| Compound | Space group | Case | Functional | Remark | Volume [Å3/atom] | expt. |
|---|---|---|---|---|---|---|
| CAtN | R3m | - | HSE06+D3 | - | 29.4 | - |
| PtCo3Ge2 | P-6m2 | - | PET-OMat-S (machine-learned potential) | - | 12.9 | - |
| MnFeCoNi | I-4m2 | under an applied pressure of 3 GPa | PBEsol | - | 10.2 | - |
| Nb2MoIr3Co6 | Pmmm | (001) plane strained biaxially by -1.2% | PET-OMat-S (machine-learned potential) | - | 12.9 | - |
| MoRe2B4 | Immm | - | r2SCAN | - | 9.5 | - |
| ZnHg2S2Se | C2 | - | r²SCAN0 | doubtful: it relaxed to a cell whose proportions differ from the given one's by over 8% | 23.8 | - |
| spinel ZnGa2O4 | Fd-3m | -0.8% uniaxial strain along [001] | HSE06 | - | 10.4 | - |
| KVN2 | Fd-3m | - | HSE03 | - | 17.1 | - |
| trigonal BaSi2 | - | - | PBEsol | - | 24.4 | volume = 25.20 Å³/atom (diffraction) |
| ordered MgPbS0.5Se1.5 | P3m1 | - | r2SCAN | - | 31.1 | - |
| La4HF3Cl8 | Imm2 | at 0.5 GPa | MACE-MPA-0+D3(BJ) (machine-learned potential) | - | 23.1 | - |
| Nb3TiSi2Sn2 | P3m1 | - | PBEsol | - | 18.6 | - |
| GdCo2Ge2 | I4/mmm | - | MACE-MPA-0 (machine-learned potential) | - | 16.2 | - |
| VZrPt2S8 | P3m1 | - | rev-vdW-DF2 | - | 19.1 | - |
| ScZr4TiSi4 | P4/m | - | r2SCAN | - | 18.2 | - |
| Pt2Mo-type VNi2 | Immm | - | PBEsol | - | 11.0 | volume = 11.57 Å³/atom (diffraction) |
| Al3Sc2In2N7 | I4/mmm | -0.75% biaxial strain in the (001) plane | PET-OMAD-S (machine-learned potential) | - | 10.4 | - |
| TaCo2Cu | Fm-3m | - | MACE-MPA-0 (machine-learned potential) | - | 12.7 | - |
| NbInF3 | Pm-3m | - | SCAN | - | 16.0 | - |
| ordered BaCd0.5Zn0.5OS | P3m1 | - | LDA+U | - | 21.1 | - |
| Ti4Co2AuIn4 | P2/m | - | SevenNet-l3i5 (machine-learned potential) | - | 17.9 | - |
| YPd5Al4 | P4/mmm | uniaxial [100] strain of +0.75% | HSE06 | - | 15.5 | - |
| AgSeO2F | P21/m | - | SevenNet-0 (machine-learned potential) | - | 17.2 | - |
| Mo2VSe2Te4 | P3m1 | - | rev-vdW-DF2 | - | 24.3 | - |
| Ti5Pd2NiSi8 | Pm | (001) plane strained biaxially by -2% | PET-OMat-S (machine-learned potential) | - | 14.2 | - |
| MnB4 | Pnnm | uniaxial [001] strain of -1.5% | MACE-MPA-0 (machine-learned potential) | - | 7.2 | unstrained MnB4 (C2/m): volume = 7.33 Å³/atom (diffraction) |
| Sr2Zr3O8 | C2/m | under an applied pressure of 12 GPa | r²SCAN+D3(BJ)-ATM | - | 14.0 | - |
| C14H24Ge2 | C2/m | - | rVV10 | - | 9.7 | - |
| foordite SnNb2O6 | - | uniaxial [100] strain of -3.6% | r2SCAN | - | 12.8 | unstrained SnNb2O6 (C2/c): volume = 12.87 Å³/atom (diffraction) |
| Au2NiSn | P4/nmm | - | HSE12 | doubtful: it relaxed to a cell whose proportions differ from the given one's by over 8% | 16.5 | - |
| GeH3BCl5PSi | P21/m | under an applied pressure of 1 GPa | PET-OMAD-S+D3(BJ) (machine-learned potential) | - | 20.2 | - |
| Zn4Cu3 | I4/mmm | uniaxial [110] strain of +1.5% | PBEsol | - | 12.7 | - |